Calculations on trirutile magnesium ditantalate with PBE yield a calculated band gap of 2.91 eV. As measured, MgTa2O6 (P42/mnm) has a band gap of 4.28 eV (absorption edge in optical transmission).